Task: estimate the PBEsol result for Zr$_{3}$N$_{2}$O$_{3}$ [Cmcm] (-1% [001] uniaxial strain).
Answer: E$_{strained}$ − E$_{unstrained}$ 1.187 meV per atom and axial stress under uniaxial loading (tensile positive) -2.616 GPa

Task: estimate the PBE result for a sheet of Bi$_{2}$Sb$_{4}$Te$_{9}$ (ε$_{biax}$ = +1% in plane).
Answer: average nearest-neighbor distance 3.063 Å, distance between the outermost atomic planes 7.456 Å, shortest Bi nearest-neighbour distance 3.097 Å and longest Bi bond length in the first coordination shell 3.267 Å

Q: What does LDA give for NiAs-type MoN [P6$_{3}$/mmc] (+2.4% [0001] uniaxial strain)?
A: The electronic density of states near the Fermi level (within about 0.2 eV) is 0.483 states/eV per atom, the average Fermi velocity is 6.875 10⁵ m/s, the E$_{strained}$ − E$_{unstrained}$ is 11.50 meV per atom and the axial stress under uniaxial loading (tensile positive) is 15.75 GPa.

Task: estimate the r2SCAN result for B$_{4}$NP$_{3}$ [R3m].
Answer: hole conductivity effective mass (directional harmonic mean) 0.308 m_e

Task: estimate the PBEsol result for HfSiC2 [P63mc].
Answer: volume 12.9 Å3/atom

Q: What does r2SCAN give for Th3Tl5 [Cmcm] (-0.5% biaxial strain in the (001) plane)?
A: The electronic density of states near the Fermi level (within about 0.4 eV) is 0.553 states/eV per atom, the E$_{strained}$ − E$_{unstrained}$ is 0.635 meV per atom and the mean in-plane normal stress in the tension-positive convention is -0.676 GPa.

Task: estimate the r2SCAN result for ZrGeCl$_{6}$ [P$\bar{3}$1m] (remark: doubtful: it includes the strain energy of another functional's geometry).
Answer: ΔH$_{f}$ -1.57 eV/atom

Task: estimate the r2SCAN result for Sn2SiGe3 [Cm] (+0.5% uniaxial strain along [010]).
Answer: volume 26.1 Å3/atom

Task: estimate the PBE result for ordered K$_{0.5}$Na$_{0.5}$LiSe [P4mm] (+1% equibiaxial strain in (001)).
Answer: unit-cell parameter a 4.409 Å, mass density 2.811 g/cm³, average nearest-neighbor distance 2.818 Å, shortest Na nearest-neighbour distance 3.211 Å and longest Na bond length in the first coordination shell 3.874 Å

Q: What does PBEsol give for GeSi$_{3}$C$_{3}$Sn [P3m1] (-0.5% [1$\bar{1}$00] uniaxial strain)?
A: The volume is 13.9 Å3/atom.

Task: estimate the PBEsol result for Na$_{2}$SrV$_{4}$O$_{12}$ [P4/nbm] (-1.5% [110] uniaxial strain).
Answer: mean lateral strain ε$_{lat}$ 0.505 %

Q: What does LDA give for CdI2-type HfSe$_{2}$ (+1.5% equibiaxial strain in (0001)) (remark: doubtful: the gap is so narrow that the bands may be inverted)?
A: The conduction-band effective mass is 0.44 m_e.

Task: estimate the PET-OMAD-S (machine-learned potential) result for V$_{3}$Mn [Cmmm] (+1.2% [001] uniaxial strain).
Answer: E$_{strained}$ − E$_{unstrained}$ 0.633 meV per atom and axial stress under uniaxial loading (tensile positive) 1.417 GPa

Task: estimate the PBE result for WTiV$_{2}$O$_{8}$ [P2/m] (-3% [001] uniaxial strain).
Answer: magnetization M 0.28 μB per atom

Task: estimate the CHGNet 0.3.0 (machine-learned potential) result for CoAgAl [P3m1] (+2.4% equibiaxial strain in (0001)).
Answer: volume 15.0 Å3/atom

Task: estimate the HSE06 result for BaTiO$_{3}$ [Amm2] (-0.8% equibiaxial strain in (001)).
Answer: calculated energy gap 3.57 eV
When unstrained BaTiO3 (tetragonal, P4mm) is measured, the band gap is 3.3 eV.

Q: What does PBEsol give for RuIrGeSi [P4mm]?
A: The unit-cell parameter a is 2.899 Å, the c is 6.369 Å, the mass density is 12.22 g/cm³, the average nearest-neighbor distance is 2.537 Å, the shortest Ru nearest-neighbour distance is 2.486 Å and the longest Ru bond length in the first coordination shell is 2.901 Å.

Task: estimate the PBEsol result for SrZnAsI [Pmm2].
Answer: calculated energy gap 0.86 eV

Task: estimate the PBE result for AgNiSn$_{2}$ [P$\bar{3}$m1] (remark: without LO-TO splitting).
Answer: highest phonon wavenumber at q = 0 (without LO–TO splitting) 194 cm-1

Task: estimate the r2SCAN result for Mo3C2 [P63/mmc].
Answer: electronic density of states near the Fermi level (within about 0.2 eV) 0.575 states/eV per atom

Task: estimate the TPSS result for V$_{3}$S$_{2}$ [R32].
Answer: volume 14.2 Å3/atom

Q: What does PBE+D3(BJ) give for MgSiP$_{2}$ [Pna2$_{1}$]?
A: The volume is 20.8 Å3/atom.
In experiments on MgSiP2 (I-42d), the volume is 20.65 Å³/atom (diffraction).

Q: What does PBE+D3(BJ) give for CaCdZn$_{6}$S$_{8}$ [P$\bar{4}$2m]?
A: The conduction-band effective mass is 0.18 m_e.

Q: What does SevenNet-0 (machine-learned potential) give for HfZrNb2O8 [P-4m2] (+1.5% biaxial strain in the (001) plane)?
A: The volume is 11.6 Å3/atom.